We ran GGA-PBEsol on CaYPTe (R3m) and found that its c33 is 99.44 GPa, its c44 is 46.11 GPa, its Voigt-Reuss-Hill Poisson ratio ν_VRH is 0.228, its polycrystalline longitudinal sound velocity is 4.982 km s⁻¹, its polycrystalline shear wave velocity is 2.956 km s⁻¹ and its Debye temperature ΘD from the average sound velocity is 327.7 K. When Sc4MnPd2Zn (R-3m) is calculated with GGA-PBEsol, the c33 is 180.0 GPa, the c44 is 43.89 GPa, the Voigt-Reuss-Hill Poisson ratio ν_VRH is 0.325, the polycrystalline longitudinal sound velocity is 5.180 km s⁻¹, the polycrystalline shear wave velocity is 2.638 km s⁻¹ and the Debye temperature ΘD from the average sound velocity is 343.0 K. When BeZn3Te4 (I-42m) is calculated with GGA-PBEsol, the c33 is 76.56 GPa, the c44 is 35.97 GPa, the Voigt-Reuss-Hill Poisson ratio ν_VRH is 0.280, the polycrystalline longitudinal sound velocity is 3.989 km s⁻¹, the polycrystalline shear wave velocity is 2.206 km s⁻¹ and the Debye temperature ΘD from the average sound velocity is 245.9 K. We ran r²SCAN on Sr2Zn2GeSn (P-6m2) and found that its c33 is 60.36 GPa, its c44 is 31.53 GPa, its Voigt-Reuss-Hill Poisson ratio ν_VRH is 0.198, its polycrystalline longitudinal sound velocity is 4.240 km s⁻¹, its polycrystalline shear wave velocity is 2.602 km s⁻¹ and its Debye temperature ΘD from the average sound velocity is 287.1 K. We ran GGA-PBEsol on Li7Pt2 (P-31m) and found that its c33 is 75.53 GPa, its c44 is 5.96 GPa, its Voigt-Reuss-Hill Poisson ratio ν_VRH is 0.407, its polycrystalline longitudinal sound velocity is 3.017 km s⁻¹, its polycrystalline shear wave velocity is 1.194 km s⁻¹ and its Debye temperature ΘD from the average sound velocity is 163.0 K. When InAl4P4As (I-4) (with the lattice vectors of GaAl4P4As) is calculated with r²SCAN, the c33 is 141.1 GPa, the c44 is 62.83 GPa, the Voigt-Reuss-Hill Poisson ratio ν_VRH is 0.297, the polycrystalline longitudinal sound velocity is 6.976 km s⁻¹, the polycrystalline shear wave velocity is 3.747 km s⁻¹ and the Debye temperature ΘD from the average sound velocity is 452.3 K. When V2MoCrN4 (P-6m2) is calculated with GGA-PBEsol, the c33 is 844.3 GPa, the c44 is 254.9 GPa, the Voigt-Reuss-Hill Poisson ratio ν_VRH is 0.220, the polycrystalline longitudinal sound velocity is 9.751 km s⁻¹, the polycrystalline shear wave velocity is 5.845 km s⁻¹ and the Debye temperature ΘD from the average sound velocity is 938.0 K. When Al6N5Sb (R3) is calculated with HSE, the c33 is 287.4 GPa, the c44 is 71.69 GPa, the Voigt-Reuss-Hill Poisson ratio ν_VRH is 0.272, the polycrystalline longitudinal sound velocity is 8.186 km s⁻¹, the polycrystalline shear wave velocity is 4.584 km s⁻¹ and the Debye temperature ΘD from the average sound velocity is 653.5 K. We ran GGA-PBEsol on La2CdZnP2O2 (P-4m2) (with the lattice vectors of La2CdZnAs2O2) and found that its c33 is 84.07 GPa, its c44 is 18.10 GPa, its Voigt-Reuss-Hill Poisson ratio ν_VRH is 0.286, its polycrystalline longitudinal sound velocity is 4.184 km s⁻¹, its polycrystalline shear wave velocity is 2.292 km s⁻¹ and its Debye temperature ΘD from the average sound velocity is 284.0 K. When cobalt cyanamide (P6_3/mmc) is calculated with GGA-PBEsol, the c33 is 594.1 GPa, the c44 is 58.62 GPa, the Voigt-Reuss-Hill Poisson ratio ν_VRH is 0.331, the polycrystalline longitudinal sound velocity is 7.745 km s⁻¹, the polycrystalline shear wave velocity is 3.891 km s⁻¹ and the Debye temperature ΘD from the average sound velocity is 635.4 K. We ran GGA-PBEsol on Lu4FeCd3 (P4/mmm) and found that its c33 is 92.06 GPa, its c44 is 51.35 GPa, its Voigt-Reuss-Hill Poisson ratio ν_VRH is 0.303, its polycrystalline longitudinal sound velocity is 3.389 km s⁻¹, its polycrystalline shear wave velocity is 1.800 km s⁻¹ and its Debye temperature ΘD from the average sound velocity is 215.2 K. We ran HSE on CsK2F3 (P-3m1) and found that its c33 is 42.32 GPa, its c44 is 17.74 GPa, its Voigt-Reuss-Hill Poisson ratio ν_VRH is 0.264, its polycrystalline longitudinal sound velocity is 3.705 km s⁻¹, its polycrystalline shear wave velocity is 2.098 km s⁻¹ and its Debye temperature ΘD from the average sound velocity is 247.9 K. When ZrNbSi2As2 (P4mm) is calculated with r²SCAN, the c33 is 295.6 GPa, the c44 is 73.18 GPa, the Voigt-Reuss-Hill Poisson ratio ν_VRH is 0.232, the polycrystalline longitudinal sound velocity is 6.517 km s⁻¹, the polycrystalline shear wave velocity is 3.853 km s⁻¹ and the Debye temperature ΘD from the average sound velocity is 493.2 K. We ran GGA-PBEsol on Hf5Sb4 (P6_3/mcm) and found that its c33 is 226.6 GPa, its c44 is 51.56 GPa, its Voigt-Reuss-Hill Poisson ratio ν_VRH is 0.307, its polycrystalline longitudinal sound velocity is 4.004 km s⁻¹, its polycrystalline shear wave velocity is 2.113 km s⁻¹ and its Debye temperature ΘD from the average sound velocity is 254.6 K. As measured, CO2 (Pa-3) has a Poisson's ratio of 0.26 (80 K). When carbon dioxide (P4_2/mnm) is calculated with LDA, the c33 is 40.50 GPa, the c44 is 19.28 GPa and the Voigt-Reuss-Hill Poisson ratio ν_VRH is 0.301. We ran r²SCAN on WPt6Ga (P4/mmm) and found that its c33 is 347.3 GPa, its c44 is 88.28 GPa, its Voigt-Reuss-Hill Poisson ratio ν_VRH is 0.352, its polycrystalline longitudinal sound velocity is 4.389 km s⁻¹, its polycrystalline shear wave velocity is 2.098 km s⁻¹ and its Debye temperature ΘD from the average sound velocity is 283.4 K. When HfAgSi2 (P4/nmm) is calculated with GGA-PBEsol, the c33 is 185.5 GPa, the c44 is 83.92 GPa, the Voigt-Reuss-Hill Poisson ratio ν_VRH is 0.262, the polycrystalline longitudinal sound velocity is 5.218 km s⁻¹, the polycrystalline shear wave velocity is 2.962 km s⁻¹ and the Debye temperature ΘD from the average sound velocity is 387.2 K. When Fr2AsOF5 (I4mm) is calculated with LDA, the c33 is 31.10 GPa, the c44 is 7.03 GPa, the Voigt-Reuss-Hill Poisson ratio ν_VRH is 0.372, the polycrystalline longitudinal sound velocity is 2.336 km s⁻¹, the polycrystalline shear wave velocity is 1.055 km s⁻¹ and the Debye temperature ΘD from the average sound velocity is 131.2 K. When TiHfTaSe6 (P3m1) is calculated with r2SCAN+rVV10, the c33 is 41.97 GPa, the c44 is 13.60 GPa and the Voigt-Reuss-Hill Poisson ratio ν_VRH is 0.216. We ran r²SCAN on ThCu2Sb2 (P-3m1) and found that its c33 is 129.0 GPa, its c44 is 5.90 GPa and its Voigt-Reuss-Hill Poisson ratio ν_VRH is 0.375. In the lab, CaAgAs (P-62m) shows a Debye temperature of 278 K (single crystal, calorimetric, low-temperature Cp/T fit with T^3 and T^5 terms). When CaAgAs (P63mc) is calculated with r²SCAN, the c33 is 54.08 GPa, the c44 is 30.41 GPa, the Voigt-Reuss-Hill Poisson ratio ν_VRH is 0.262, the polycrystalline longitudinal sound velocity is 4.201 km s⁻¹, the polycrystalline shear wave velocity is 2.386 km s⁻¹ and the Debye temperature ΘD from the average sound velocity is 280.8 K. We ran GGA-PBEsol on MgCd3Se3Te (P3m1) and found that its c33 is 74.41 GPa, its c44 is 12.15 GPa, its Voigt-Reuss-Hill Poisson ratio ν_VRH is 0.364, its polycrystalline longitudinal sound velocity is 3.582 km s⁻¹, its polycrystalline shear wave velocity is 1.655 km s⁻¹ and its Debye temperature ΘD from the average sound velocity is 180.4 K. We ran GGA-PBEsol on B6PAs3Sb2 (P3m1) and found that its c33 is 314.8 GPa, its c44 is 99.26 GPa, its Voigt-Reuss-Hill Poisson ratio ν_VRH is 0.168, its empirically predicted hardness HV is 16.55 GPa, its polycrystalline longitudinal sound velocity is 7.195 km s⁻¹ and its polycrystalline shear wave velocity is 4.543 km s⁻¹. When CaAuGa3 (I4mm) is calculated with GGA-PBEsol, the c33 is 117.0 GPa, the c44 is 28.41 GPa, the Voigt-Reuss-Hill Poisson ratio ν_VRH is 0.339, the polycrystalline longitudinal sound velocity is 3.708 km s⁻¹, the polycrystalline shear wave velocity is 1.829 km s⁻¹ and the Debye temperature ΘD from the average sound velocity is 226.9 K. When hafnium(IV) sulfide (P-3m1) (with the lattice vectors of HfSe2) is calculated with r2SCAN+D3(BJ), the c33 is 6.55 GPa, the c44 is 5.00 GPa and the Voigt-Reuss-Hill Poisson ratio ν_VRH is 0.116. We ran r²SCAN on Ba2Ag2Pd2Sb3 (I-4m2) and found that its c33 is 100.2 GPa, its c44 is 24.05 GPa, its Voigt-Reuss-Hill Poisson ratio ν_VRH is 0.306, its polycrystalline longitudinal sound velocity is 3.581 km s⁻¹, its polycrystalline shear wave velocity is 1.895 km s⁻¹ and its Debye temperature ΘD from the average sound velocity is 209.1 K. We ran GGA-PBEsol on SrAg3Al2 (P6/mmm) and found that its c33 is 135.5 GPa, its c44 is 40.84 GPa, its Voigt-Reuss-Hill Poisson ratio ν_VRH is 0.324, its polycrystalline longitudinal sound velocity is 4.289 km s⁻¹, its polycrystalline shear wave velocity is 2.189 km s⁻¹ and its Debye temperature ΘD from the average sound velocity is 268.5 K. When GaPd6Te (P4/mmm) is calculated with GGA-PBEsol, the c33 is 221.2 GPa, the c44 is 63.39 GPa, the Voigt-Reuss-Hill Poisson ratio ν_VRH is 0.370, the polycrystalline longitudinal sound velocity is 4.609 km s⁻¹, the polycrystalline shear wave velocity is 2.096 km s⁻¹ and the Debye temperature ΘD from the average sound velocity is 283.5 K. We ran GGA-PBEsol on Si2Ge3C (P3m1) and found that its c33 is 221.2 GPa, its c44 is 49.40 GPa, its Voigt-Reuss-Hill Poisson ratio ν_VRH is 0.277, its empirically predicted hardness HV is 7.082 GPa, its polycrystalline longitudinal sound velocity is 5.862 km s⁻¹ and its polycrystalline shear wave velocity is 3.258 km s⁻¹. When ZrNiAgSi2 (I-4m2) is calculated with r²SCAN, the c33 is 259.8 GPa, the c44 is 74.23 GPa, the Voigt-Reuss-Hill Poisson ratio ν_VRH is 0.304, the polycrystalline longitudinal sound velocity is 6.042 km s⁻¹, the polycrystalline shear wave velocity is 3.206 km s⁻¹ and the Debye temperature ΘD from the average sound velocity is 430.6 K. We ran r²SCAN on NbVO5 (P4/nmm) and found that its c33 is 110.5 GPa, its c44 is 39.03 GPa, its Voigt-Reuss-Hill Poisson ratio ν_VRH is 0.282, its polycrystalline longitudinal sound velocity is 6.439 km s⁻¹, its polycrystalline shear wave velocity is 3.547 km s⁻¹ and its Debye temperature ΘD from the average sound velocity is 495.6 K. When CrPt2Al4 (R-3m) is calculated with GGA-PBEsol, the c33 is 293.2 GPa, the c44 is 74.60 GPa, the largest local spin magnetic moment μ_spin is 2.810 Bohr magnetons, the Voigt-Reuss-Hill Poisson ratio ν_VRH is 0.273, the polycrystalline longitudinal sound velocity is 5.612 km s⁻¹ and the polycrystalline shear wave velocity is 3.139 km s⁻¹.